Calculated properties

formula; space group; system; measured; functional; remark; result
paraelectric lithium metatantalate; -; -; -; SevenNet-l3i5 (machine-learned potential); -; frequency of the lowest Γ-point optical mode (negative values denote imaginary frequencies) -149.0 cm-1
SnGe3Se4; C2/m, monoclinic; +1% (001) biaxial strain; -; WC; -; "strain energy per atom 1.681 meV atom⁻¹; mean biaxial stress (tension positive) 1.141 GPa"
Mo3WS8; Imm2, orthorhombic; -1% (010) biaxial strain; -; PBE+D3(BJ); -; average volume per atom 17.0 Å^3/atom
WNbO4; I-4m2, tetragonal; +2.4% biaxial (001) strain at constant perpendicular cell length; -; r2SCAN meta-GGA; -; "average nearest-neighbor distance 2.041 Å; minimum first-shell distance around Nb 2.041 Å; maximum distance from Nb to its first-shell neighbors 2.134 Å"
In2TeSe; R3m, rhombohedral; -4.5% (0001) biaxial strain; -; PBE+D3(BJ); -; me* 0.09 m₀
Sn2FeMn5; Amm2, orthorhombic; at 15 GPa; -; AM05; -; computed Eg 0.00 eV
TiZr2Hf2N5; R-3m, rhombohedral; -; -; DFT (PBE); -; average volume per atom 11.5 Å^3/atom
InGaAsSb; R3m; -; -; PBE+D3(BJ); -; DOS within ~0.2 eV of EF 0.116 states/eV per atom
Mn3Rh2Al3; P-6m2; -; -; SevenNet-0 (machine-learned potential); -; E_form -0.41 eV/atom
Al10InBa10Sb; Pmm2, orthorhombic; -; -; DFT (PBE); -; DOS within ~0.4 eV of EF 0.498 states/eV per atom
wurtzite AlP; P63mc; at 2 GPa; AlP (zincblende, F-43m) at ambient pressure: smallest direct gap = 3.63 eV (at zone centre, extrapolated to 0 K); DFT (PBEsol); -; computed lowest direct bandgap 2.401 eV
ZnCd2SeTe2; P3m1, trigonal; +0.75% (0001) biaxial strain; -; Stillinger-Weber (force field); -; frequency of the lowest Γ-point optical mode (negative values denote imaginary frequencies) 46.95 cm-1
MoWS2Se2; -; atomically thin sheet, +1.6% uniaxial strain along the shortest lattice vector; -; r2SCAN meta-GGA; -; "strain energy per atom 2.773 meV atom⁻¹; uniaxial membrane stress (negative in compression) 1.915 N/m"
Ga3Mg; Pm-3m, cubic; lattice parameters set to LuGa3 values; -; MACE-MPA-0 (machine-learned potential); -; K0 47 GPa
AlInN2; P3m1, trigonal; uniaxial strain ε = +1% along [0001]; -; DFT (PBEsol); -; "a-axis length 3.299 Å; length of lattice vector c 5.503 Å; crystal density 5.436 g/cm^3; average nearest-neighbor distance 1.958 Å; minimum first-shell distance around In 2.100 Å; maximum distance from In to its first-shell neighbors 2.187 Å"
Al2InSb3; P3m1, trigonal; -; -; GW (G₀W₀@PBE); -; computed lowest direct bandgap 1.271 eV
GeAs2S2Te2; I-4m2, tetragonal; -; -; RPBE; doubtful; DOS within ~0.2 eV of EF 0.321 states/eV per atom
MgFe3Se4; P-4m2; no spin; -; r2SCAN meta-GGA; doubtful: it includes the strain energy of another functional's geometry; total energy with respect to the ferromagnetically initialised solution 609.9 meV per Fe atom
ZnCdSSe; Pmm2, orthorhombic; uniaxial strain ε = -1.6% along [001]; -; DFT (PBE); -; "strain energy per atom 0.814 meV atom⁻¹; σ (uniaxial, tension positive) -0.586 GPa"
ZrHf2S6; P-3m1, trigonal; -2.25% biaxial (0001) strain at constant perpendicular cell length; -; PBE+D3(BJ); -; "strain energy per atom 12.64 meV atom⁻¹; mean biaxial stress (tension positive) -4.224 GPa"
cubic dimagnesium germanide; -; -; bulk modulus = 54.6 GPa (Voigt average from measured stiffnesses); DFT (PBEsol); -; K0 53 GPa
AlGa3As4; P3m1, trigonal; -; -; DFT-LDA; -; direction-averaged hole mass mh (harmonic mean) 0.119 m₀
Ag3RbO2; P-3m1, trigonal; -; -; DFT (PBE); -; E_form -0.42 eV/atom
lonsdaleite elemental silicon; -; -; Si (Fd-3m): volume = 20.02 Å³/atom (300 K, diffraction); SCC-DFTB (tight binding); -; average volume per atom 20.4 Å^3/atom
Co8Si3Ge; Pm, monoclinic; magnetic moments reversed on every other (010) plane; -; r2SCAN meta-GGA; -; computed Eg 0.00 eV
Zn2Na; P6/mmm, hexagonal; at 16 GPa; -; DFT-LDA; doubtful; Fermi-surface average of vF 9.980 10⁵ m/s
Ga4ZnCdO8; F-43m, cubic; uniaxial strain ε = +2.4% along [110]; -; HSE06@PBE; -; computed Eg 3.48 eV
TiSTe; -; sheet, +0.75% uniaxial strain in its plane, at right angles to a shortest lattice vector; -; rSCAN; -; workfunction 5.17 eV
SnAg2BaSe4; I222, orthorhombic; uniaxial strain ε = -3% along [001]; -; DFT (PBE); -; "strain energy per atom 2.368 meV atom⁻¹; σ (uniaxial, tension positive) -0.853 GPa"
Mn4Ho2Si5; Ibam, orthorhombic; -; -; DFT (PBE); -; "a-axis length 7.663 Å; unit cell dimension b 16.25 Å; length of lattice vector c 5.153 Å"
VMnLiF6; P4_2nm, tetragonal; -2.25% (110) biaxial strain; unstrained VMnLiF6 (P42nm): volume = 11.72 Å³/atom (293 K, diffraction); PET-OMat-S (machine-learned potential); -; average volume per atom 11.9 Å^3/atom
ReVMo2S8; Pmm2, orthorhombic; -2.4% (010) biaxial strain; -; DFT-LDA; -; DOS within ~0.4 eV of EF 0.389 states/eV per atom